Calculated properties

Calculations on sodium copper chromium sulfide (Na₄Cu₃Cr₆S₁₂) in P1 with r²SCAN+rVV10 yield a magnetic moment per atom of 0.76 Bohr magnetons per atom.
Calculations on magnesium nickel iron oxide (MgNiFe₄O₈) in C2/m with r²SCAN+U yield a magnetic moment per atom of 0.14 Bohr magnetons per atom. In the lab, MgNiFe4O8 (alloy, Fd-3m) shows a saturation moment per atom of 0.2132 μB (nanostructure, 5 K, SQUID saturation magnetization).
Calculations on protactinium copper germanide (PaCu₂Ge₂) in C2/m with DFT-r2SCAN yield a magnetic moment per atom of 0.00 Bohr magnetons per atom.
Calculations on HoMgHO₂ in R3m with DFT-r2SCAN (remark: 4f moments left out) yield a magnetic moment per atom of 0.00 Bohr magnetons per atom.
Calculations on CuPt-type GaSb₀.₅As₀.₅ with DFT-PBE yield a magnetic moment per atom of 0.00 Bohr magnetons per atom.
Calculations on BaMn₂(PO₄)₂ in R3̄ with r²SCAN+U yield a magnetic moment per atom of 0.00 Bohr magnetons per atom.
With DFT-r2SCAN, we obtain for RbSbSe₂ in R3̄m a magnetic moment per atom of 0.00 Bohr magnetons per atom.
With DFT-PBEsol, we obtain for Li3FeN2 in Ibam a magnetic moment per atom of 0.00 Bohr magnetons per atom.
With DFT-r2SCAN, we obtain for Hf3NiSi3 in C2/m a magnetic moment per atom of 0.00 Bohr magnetons per atom.
With DFT-r2SCAN, we obtain for nickel vanadium telluride (Ni₃VTe₄) in P4̄3m a magnetic moment per atom of 0.30 Bohr magnetons per atom.
Calculations on manganese iron oxide (MnFeO₄) in Cmcm with r²SCAN+U yield a magnetic moment per atom of 0.50 Bohr magnetons per atom.
Calculations on titanium tungsten carbide (TiWC₂) in R3m with DFT-r2SCAN yield a magnetic moment per atom of 0.00 Bohr magnetons per atom.
With DFT-PBE, we obtain for strontium iridium boride (SrIr₄B₄) in P4₂/n a magnetic moment per atom of 0.00 Bohr magnetons per atom.
With r²SCAN+U, we obtain for RbCrF3 in P3121 a magnetic moment per atom of 0.80 Bohr magnetons per atom.
With r²SCAN+rVV10, we obtain for bismuth chromium chloride (BiCrCl₆) in R3 a magnetic moment per atom of 0.00 Bohr magnetons per atom.
Calculations on gadolinium beryllium silicide (GdBeSi) in P6̄m2 with DFT-r2SCAN yield a magnetic moment per atom of 2.54 Bohr magnetons per atom.
Calculations on potassium dysprosium copper sulfide (K₂Dy₄Cu₄S₉) in C2/m with DFT-PBE (remark: 4f moments left out) yield a magnetic moment per atom of 0.00 Bohr magnetons per atom.
Calculations on potassium platinum hydride (K₂PtH₄) in P4/mmm with DFT-r2SCAN yield a magnetic moment per atom of 0.00 Bohr magnetons per atom.
With r²SCAN+rVV10, we obtain for W₃O₄Cl₈ in P2 a magnetic moment per atom of 0.00 Bohr magnetons per atom.
With DFT-r2SCAN, we obtain for sodium calcium titanium oxide (Na₃Ca₂Ti₃O₈) in R3̄m a magnetic moment per atom of 0.00 Bohr magnetons per atom.
Calculations on AgAu2SI in P21 with r²SCAN+rVV10 yield a magnetic moment per atom of 0.00 Bohr magnetons per atom.
Calculations on lead tin telluride (Pb₄SnTe₅) in I4/mmm with r²SCAN+rVV10 yield a magnetic moment per atom of 0.00 Bohr magnetons per atom.
Calculations on lithium barium silicide (Li₂BaSi) in R3̄m with r²SCANh yield a magnetic moment per atom of 0.00 Bohr magnetons per atom.
Calculations on the La-Pd-Bi compound LaPdBi in F4̄3m with r²SCAN+rVV10 yield a magnetic moment per atom of 0.00 Bohr magnetons per atom.
Calculations on cesium aluminum telluride (CsAlTe₂) in I4/mcm with DFT-r2SCAN yield a magnetic moment per atom of 0.00 Bohr magnetons per atom.
Calculations on PdCuAu in I4mm with DFT-r2SCAN yield a magnetic moment per atom of 0.00 Bohr magnetons per atom.
Calculations on La₃CO₂I₃ in P1̄ with DFT-r2SCAN yield a magnetic moment per atom of 0.00 Bohr magnetons per atom.
Calculations on Cs₃TlPoS in P1̄ with optB86b-vdW yield a magnetic moment per atom of 0.00 Bohr magnetons per atom.
With DFT-r2SCAN, we obtain for lithium rhodium oxide (Li₃RhO₃) in Cm a magnetic moment per atom of 0.00 Bohr magnetons per atom.
Calculations on yttrium copper cadmium telluride (Y₂Cu₂CdTe₅) in R3m with DFT-r2SCAN yield a magnetic moment per atom of 0.00 Bohr magnetons per atom.
Calculations on potassium sodium arsenide (K₄NaAs₂) in R3̄m with r²SCAN+rVV10 yield a magnetic moment per atom of 0.00 Bohr magnetons per atom.
With r²SCAN0, we obtain for CrVO4-type GaPO₄ a magnetic moment per atom of 0.00 Bohr magnetons per atom.